Calculations on RbCsGaF5 (Pmmm, orthorhombic) with LDA (remark: doubtful) yield a mh* (harmonic average over directions) of 8.666 m0. With PBEsol, we obtain for Ta3VW4 (P4/mmm, tetragonal) an elastic modulus C33 of 395.5 GPa, an elastic modulus C44 of 62.85 GPa, a νH of 0.369, a longitudinal sound velocity vl (polycrystalline) of 4.579 km s⁻¹, a polycrystalline shear wave velocity of 2.086 km s⁻¹ and a θD from the mean sound velocity of 278.0 K. With mBEEF, we obtain for ZnSb (P-1, triclinic) a N(E) within ~0.2 eV of EF of 0.100 states/eV per atom. Calculations on PdIn2 (I4/mcm) (-0.8% biaxial strain in the (100) plane) with optB88-vdW yield a N(E) within ~0.2 eV of EF of 0.381 states/eV per atom. With MVS, we obtain for ScMn2Si2 (I4/mmm, tetragonal) (in the unit cell of ErMn2Si2) a N(E) within ~0.2 eV of EF of 0.712 states/eV per atom, a DOS spin polarization near EF of -4.28 % and a largest local spin magnetic moment μ_spin of 2.875 Bohr magnetons. Calculations on SrRh3Ga2 (P6/mmm, hexagonal) with PBEsol yield an elastic modulus C44 of 76.44 GPa, a νH of 0.290, a longitudinal sound velocity vl (polycrystalline) of 5.149 km s⁻¹, a polycrystalline shear wave velocity of 2.802 km s⁻¹ and a θD from the mean sound velocity of 359.6 K. Calculations on ZrTaPt (P4/nmm) with PBEsol yield a N(E) within ~0.2 eV of EF of 0.742 states/eV per atom, a Hill shear modulus of 35.13 GPa, an E_VRH of 98.62 GPa, an elastic modulus C11 of 217.6 GPa, an elastic modulus C12 of 143.1 GPa and an elastic modulus C13 of 157.0 GPa. Calculations on KBaBiI6 (P312, trigonal) with DD-PBE0 yield a calculated direct band gap of 4.589 eV. With HSE12s, we obtain for KNO3 (R3m) a mean atomic volume of 15.8 Å³/atom. In the lab, it shows a volume of 15.04 Å³/atom (123 K, diffraction). Calculations on Ti2BiSb3 (Fmm2, orthorhombic) with BEEF-vdW yield a mean atomic volume of 22.8 Å³/atom. Calculations on TiMn2O6 (P-31m, trigonal) with r²SCAN+rVV10 (remark: not the ground state) yield an electron band mass of 0.88 m0. With r²SCAN, we obtain for VIr3 (Pmmn, orthorhombic) a N(E) within ~0.2 eV of EF of 0.556 states/eV per atom and a relative energy vs. the P63/mmc polymorph of 57.32 meV per atom. Calculations on GaAl3P3Sb (Cm, monoclinic) (external pressure of 1 GPa) with PBEsol (remark: without LO-TO splitting) yield a highest phonon wavenumber at q = 0 (without LO–TO splitting) of 428 cm⁻¹. Calculations on HfS (I41md) (-3% biaxial strain in the (001) plane) with MACE-MPA-0+D3(BJ) (machine-learned potential) yield a mean atomic volume of 16.3 Å³/atom. Calculations on Mg4NiRh (Cmmm, orthorhombic) with PET-OMat-S (machine-learned potential) yield a lowest ω_opt(Γ) (< 0 if imaginary) of 119.3 cm⁻¹. Calculations on Li2Sn2BrCl5 (P1, triclinic) with HSE06 (remark: without LO-TO splitting) yield a highest phonon wavenumber at q = 0 (without LO–TO splitting) of 286 cm⁻¹. With PBEsol, we obtain for In4As3Bi (P-43m) a longitudinal sound velocity vl (polycrystalline) of 3.600 km s⁻¹, a polycrystalline shear wave velocity of 1.915 km s⁻¹ and a θD from the mean sound velocity of 203.9 K. Calculations on CsRbLi4Sb2 (Pmm2, orthorhombic) with HSE06 yield a mean atomic volume of 30.8 Å³/atom. Calculations on HfSSe (P3m1, trigonal) (-1.5% equibiaxial strain in (0001)) with r²SCAN+D3(BJ) yield a calculated direct band gap of 1.894 eV. With MS-PBEl, we obtain for Y2CuAu (Fm-3m, cubic) a calculated bandgap energy of 0.00 eV. Calculations on Sr4Mg2Sb3As (Cm, monoclinic) with HSE06 yield a calculated bandgap energy of 1.48 eV. Calculations on LiInS2 (I4/mcm) with CAM-B3LYP yield a calculated direct band gap of 5.698 eV. Experimentally, LiInS2 (orthorhombic wurtzite-type (beta-NaFeO2 type), Pna21) has a band gap of 3.72 eV (single crystal, 80 K, optical absorption edge). With PBEsol, we obtain for InGaAl2N4 (R-3m, rhombohedral) (-2% [0001] uniaxial strain) a mean atomic volume of 9.5 Å³/atom. Calculations on NbPt3 (P6_3/mmc, hexagonal) (in the unit cell of NbIr3) with r²SCAN yield a phonon contribution to the basal-plane electrical resistivity at 300 K of 39.53 μΩ·cm, a c-axis electron-phonon resistivity at 300 K of 42.29 μΩ·cm, an electron-phonon interaction constant lambda of 0.396 and a mean free path of electrons at 300 K of 6.881 nm. Calculations on WMoRhPt (Pmmm) with LDA yield a mean atomic volume of 14.4 Å³/atom. With PBEsol, we obtain for YPt2B2C (I4/mmm, tetragonal) an elastic modulus C33 of 385.8 GPa, an elastic modulus C44 of 62.40 GPa, a Drude plasma energy ħω_p averaged over directions of 5.183 eV, an ab-plane unscreened plasma frequency of 4.959 eV, a c-axis unscreened plasma energy of 5.603 eV and an orientation-averaged ρλ product of 11.51 10⁻¹⁶ Ω m². Calculations on GeSi5C5Sn (P3m1) (+0.8% biaxial strain in the (0001) plane) with PBEsol (remark: without LO-TO splitting) yield a highest phonon wavenumber at q = 0 (without LO–TO splitting) of 861 cm⁻¹. With PBEsol, we obtain for SrRu2BGe2 (P4/mmm) (remark: without LO-TO splitting) a highest phonon wavenumber at q = 0 (without LO–TO splitting) of 548 cm⁻¹. With HSE06, we obtain for zincblende InP (+3.6% [001]/[110] shear strain) a calculated direct band gap of 1.231 eV, a ΔE vs. the undeformed cell of 4.887 meV per atom and a τ_shear of 1.692 GPa. When unstrained InP (F-43m) is measured, the band gap is 1.29 eV (298 K). Calculations on SrLaLiSSe2 (Cmcm, orthorhombic) with PET-OMAD-S (machine-learned potential) yield a Hill shear modulus of 14.94 GPa, an E_VRH of 39.82 GPa, a νH of 0.332, a longitudinal sound velocity vl (polycrystalline) of 3.575 km s⁻¹, a polycrystalline shear wave velocity of 1.792 km s⁻¹ and a θD from the mean sound velocity of 204.2 K. With PBEsol, we obtain for TiMnRhSi (F-43m, cubic) a ΔEf of -0.81 eV per atom. Calculations on Pt3Zn (I4/mmm, tetragonal) with HSE06 yield a lowest ω_opt(Γ) (< 0 if imaginary) of 74.42 cm⁻¹.